DFT results

Within DD-PBE0, Zn on the As site (site 3 of 4) in monoclinic AsS2 [P2_1] (sublattice concentration 1/8) is found to have a theoretical widest gap near the Fermi level of 1.252 eV, a theoretical gap between filled and empty levels of 0.690 eV, a net spin moment of the cell of 1 μB and a largest spin moment on one atom of 0.254 μB.
Within HSE06, Sb on the Bi site (6-fold site) in rhombohedral SrBi2TiO6 [R3] (sublattice concentration 1/6) is found to have a theoretical widest gap near the Fermi level of 3.490 eV and a theoretical gap between filled and empty levels of 3.490 eV.
Ru on the Al site in calcium titanate-type MgAl2O4 (sublattice concentration 1/12) was studied in SCAN+rVV10 (remark: doubtful), where its theoretical widest gap near the Fermi level equals 2.093 eV.
Within HSE06, rhombohedral MgCd6SeTe6 [R3m] is found to have a theoretical widest gap near the Fermi level of 1.570 eV and a theoretical gap between filled and empty levels of 1.570 eV.
A neutral Se vacancy (7-fold site) in monoclinic Cs2SrSn2Se4 [C2/m] (simulation box of 27 atoms) was studied in HSE06, where its theoretical widest gap near the Fermi level equals 1.137 eV and its theoretical gap between filled and empty levels equals 1.137 eV.
orthorhombic InGa5P6 [Pmm2] was studied in PBEsol, where its theoretical widest gap near the Fermi level equals 1.333 eV and its theoretical gap between filled and empty levels equals 1.333 eV.
Within optB88-vdW, monoclinic W3MoS3Se5 [Pm] is found to have a theoretical widest gap near the Fermi level of 0.914 eV and a theoretical gap between filled and empty levels of 0.914 eV.
Te on the Cl site (site 2 of 2) in triclinic InClBr2 [P1] (sublattice concentration 1/8) was studied in HSE06+D3(BJ) (remark: doubtful), where its theoretical widest gap near the Fermi level equals 1.690 eV.
A neutral In vacancy (site 4 of 4) in In4Se3S [P3m1] (32-atom cell) was studied in HSEsol, where its theoretical widest gap near the Fermi level equals 0.544 eV and its theoretical gap between filled and empty levels equals 0.000 eV.
Tl4Br3At [Cmmm] was studied in RS-DDH, where its theoretical widest gap near the Fermi level equals 2.904 eV and its theoretical gap between filled and empty levels equals 2.904 eV.
Within r2SCAN0, Cd on the Zn site in tetragonal Zn4SnGeO8 [I-4m2] (sublattice concentration 1/8) is found to have a theoretical widest gap near the Fermi level of 3.627 eV and a theoretical gap between filled and empty levels of 3.627 eV.
Ni on the Cd site in chalcopyrite CdSiAs2 (sublattice concentration 1/8) was studied in r2SCAN, where its theoretical widest gap near the Fermi level equals 0.444 eV and its theoretical gap between filled and empty levels equals 0.000 eV. As measured, undoped CdSiAs2 (I-42d) has a band gap of 1.52 eV.
Br substituting for S in Ag2CdSnS2Se2 [Fmm2] (1 in 8) was studied in HSE06 (remark: doubtful), where its theoretical widest gap near the Fermi level equals 0.602 eV.
Within HSE06, P on the Si site in tetragonal Al2SiSe [I-42d] (sublattice concentration 1/8) is found to have a theoretical widest gap near the Fermi level of 1.710 eV and a theoretical gap between filled and empty levels of 0.000 eV.
Ag substituting for Cu in CoCuF6 [C2/m] (1 in 4) was studied in HISS (remark: doubtful: the run may have ended in a false, metastable or unconverged electronic or spin state), where its theoretical widest gap near the Fermi level equals 3.519 eV, its theoretical gap between filled and empty levels equals 3.519 eV and its net spin moment of the cell equals 18 μB.
Al on the Cd site (site 1 of 2) in orthorhombic MgCd3Se2Te2 [Cmm2] (sublattice concentration 1/12) was studied in HSE06, where its theoretical widest gap near the Fermi level equals 1.583 eV and its theoretical gap between filled and empty levels equals 0.000 eV.
Within HSE06, neutral antisite Si on the Ge sublattice (site 5 of 5) in monoclinic Ge3Si [C2] (simulation box of 24 atoms) is found to have a theoretical widest gap near the Fermi level of 1.182 eV and a theoretical gap between filled and empty levels of 1.182 eV.
N substituting for O (next to 2 Fe and 2 Ti) in FeTi2O5 [P-1] (1 in 20) was studied in HSE06 (remark: doubtful), where its theoretical widest gap near the Fermi level equals 0.723 eV.
Br substituting for P in chalcopyrite ZnSnP2 [I-42d] (12.5% Br) was studied in DD-r2SCANH, where its theoretical widest gap near the Fermi level equals 0.782 eV and its theoretical gap between filled and empty levels equals 0.782 eV. Experiment gives undoped ZnSnP2 (I-42d) a band gap of 1.67 eV (295 K, band-to-band photoluminescence).
delafossite CuAlO2 [R-3m] was studied in mBEEF, where its theoretical widest gap near the Fermi level equals 2.160 eV and its theoretical gap between filled and empty levels equals 2.160 eV.
In on the Cd site (site 4 of 4) in trigonal Cd2ZnS2Te [P3m1] (x_In = 25%) was studied in mTASK (remark: doubtful), where its theoretical widest gap near the Fermi level equals 0.599 eV.
Ga on the Ge site in trigonal Sr3HfGe2O9 [P-3m1] (sublattice concentration 1/6) was studied in HSE06, where its theoretical widest gap near the Fermi level equals 4.530 eV and its theoretical gap between filled and empty levels equals 0.000 eV.
monoclinic InGa7As8 [Pm] was studied in r2SCAN+rVV10, where its theoretical widest gap near the Fermi level equals 0.622 eV and its theoretical gap between filled and empty levels equals 0.622 eV.
Cu on the Sn site (4-fold site) in monoclinic Mg3CdSn2O6 [Pm] (sublattice concentration 1/4) was studied in B3PW91, where its theoretical widest gap near the Fermi level equals 2.253 eV, its theoretical gap between filled and empty levels equals 2.253 eV, its net spin moment of the cell equals 1 μB and its largest spin moment on one atom equals 0.646 μB.